Compound & Symmetry & Case & experimental value & Functional & Result \\
\hline
cubic TiC & - & uniaxial strain ∥ [111]: -1.5% & - & PW91 & N(E) within ~0.2 eV of E$_{F}$ 0.146 states/eV per atom \\
fcc Ir & Fm$\bar{3}$m & - & volume 14.15 Å³/atom (diffraction) & PBEsol & volume 14.1 Å³/atom \\
zircon-type LuVO$_{4}$ & - & - & - & PBEsol & average electron effective mass 1.09 m_0 \\
RuWN & P4/nmm & - & - & PBE & N(E) within ~0.2 eV of E$_{F}$ 0.709 states/eV per atom \\